Crystal & Space group & System & Method & Remark & Result & measured \\
\hline
Al$_{2}$GaB$_{3}$N$_{3}$P$_{3}$ & P$\bar{6}$2m & Si atom occupying an Al lattice site, sublattice concentration 1/6 & PBE+D3(BJ) & - & length of lattice vector a 5.478 Å; cell parameter along the c axis 6.385 Å; average nearest-neighbor distance at the 3-coordinate dopant site 1.702 Å; relative variation of the volume per atom -3.501 % & - \\
zinc-blende SnC & - & - & LDA & - & length of lattice vector a 5.000 Å & - \\
Ba$_{2}$CaOsO$_{6}$ & Fm$\bar{3}$m & - & GGA-PBEsol & not the ground state & length of lattice vector a 8.322 Å & a = 8.362 Å (B-site ordered cubic double perovskite, powder, 280 K, Rietveld refinement) \\
InP & I$\bar{4}$m2 & C atom occupying a P lattice site, -1.5% biaxial strain in the (001) plane, 1/16 doping & GGA-PBE & - & length of lattice vector a 4.147 Å; cell parameter along the c axis 5.941 Å; average nearest-neighbor distance at the 4-coordinate dopant site 2.231 Å; relative variation of the volume per atom -1.859 % & - \\
TaNbCo4 & F-43m & - & GGA-PBEsol & - & length of lattice vector a 6.637 Å & - \\
ordered Ga$_{0.5}$Al$_{0.5}$P & P3m1 & Cd atom occupying an Al lattice site, sublattice concentration 1/9 & GGA-PBEsol & - & length of lattice vector a 3.859 Å; cell parameter along the c axis 6.355 Å; average nearest-neighbor distance at the 4-coordinate dopant site 2.489 Å; relative variation of the volume per atom 0.912 % & - \\
TaNb$_{2}$VC$_{3}$ & R3m & - & GGA-PBE & - & length of lattice vector a 3.107 Å; cell parameter along the c axis 29.89 Å & - \\
SbSI & Pnma & Te substituting for I, 1 in 8 & PBE+D3(BJ) & - & length of lattice vector a 8.430 Å; b-axis length 4.057 Å; cell parameter along the c axis 9.997 Å; average nearest-neighbor distance at the 2-coordinate dopant site 3.009 Å; relative variation of the volume per atom -1.106 % & - \\
Na$_{2}$LiN$_{3}$O$_{6}$ & Imm2 & - & GGA-PBEsol & - & length of lattice vector a 5.275 Å; b-axis length 10.34 Å; cell parameter along the c axis 5.412 Å; density 2.148 g/cm^3; mean NN distance 1.539 Å; minimum interatomic distance 1.260 Å & - \\
Zr$_{2}$Sn$_{2}$S$_{5}$Se$_{3}$ & Pm & - & PBE+D3(BJ) & - & length of lattice vector a 5.875 Å; b-axis length 7.364 Å; cell parameter along the c axis 6.495 Å; density 4.832 g/cm^3; mean NN distance 2.563 Å; lattice angle β of the conventional cell 92.10 ° & - \\
LiPd$_{4}$AgAl$_{2}$ & R$\bar{3}$m & Cd atom occupying an Al lattice site, 25% Cd substitution & GGA-PBEsol & - & length of lattice vector a 4.328 Å; average nearest-neighbor distance at the 14-coordinate dopant site 2.874 Å; relative variation of the volume per atom 2.751 % & - \\
Mg$_{5}$ZnO$_{6}$ & P31m & - & GGA-PBE & - & length of lattice vector a 5.719 Å; cell parameter along the c axis 5.165 Å; density 3.211 g/cm^3; mean NN distance 1.988 Å; minimum interatomic distance 1.983 Å & - \\